DFT results

Task: estimate the PBEsol result for hexagonal Gd2O2S in P-3m1.
Answer: lattice parameter a 3.820 Å and lattice parameter c 6.596 Å
Experiment gives it a = 3.852 Å (powder XRD).

Q: What does r2SCAN give for Pd substituting for Ni in NiSnSb in Pmn21 (1 in 8)?
A: The lattice parameter a is 3.429 Å, the unit-cell edge length b is 5.644 Å, the lattice parameter c is 6.514 Å, the average of the 6 shortest interatomic distances from the doping site is 2.673 Å and the lattice volume change on a per-atom basis is 1.014 %.

Q: What does r2SCAN give for O2TeY2 in I4/mmm?
A: The lattice parameter a is 3.924 Å and the lattice parameter c is 12.46 Å.

Q: What does r2SCAN give for IrSiTa in Pnma?
A: The lattice parameter a is 6.397 Å, the unit-cell edge length b is 3.780 Å and the lattice parameter c is 7.279 Å.
Experiment gives it a = 6.381, b = 3.787, c = 7.268 Å (diffraction, on the paper's own axes).

Q: What does r2SCAN give for a P-for-As substitution (next to 2 As and 8 V) in As3V5 in C2/c (1 in 12)?
A: The lattice parameter a is 10.58 Å, the unit-cell edge length b is 9.403 Å, the lattice parameter c is 4.850 Å, the average of the 10 shortest interatomic distances from the doping site is 2.478 Å and the lattice volume change on a per-atom basis is -1.110 %.

Q: What does r2SCAN give for a W-for-Ta substitution in A15 AuTa3 in Pm-3n (1 in 24)?
A: The lattice parameter a is 5.204 Å, the average of the 14 shortest interatomic distances from the doping site is 3.007 Å and the lattice volume change on a per-atom basis is -0.398 %.

Task: estimate the r2SCAN result for In2NP in Cm.
Answer: lattice parameter a 14.26 Å, unit-cell edge length b 3.854 Å and lattice parameter c 9.166 Å

Q: What does PBEsol give for AlFeLa2O6 in C2/m?
A: The lattice parameter a is 9.420 Å, the unit-cell edge length b is 5.427 Å, the lattice parameter c is 5.489 Å and the lattice parameter β (conventional cell) is 125.5 deg.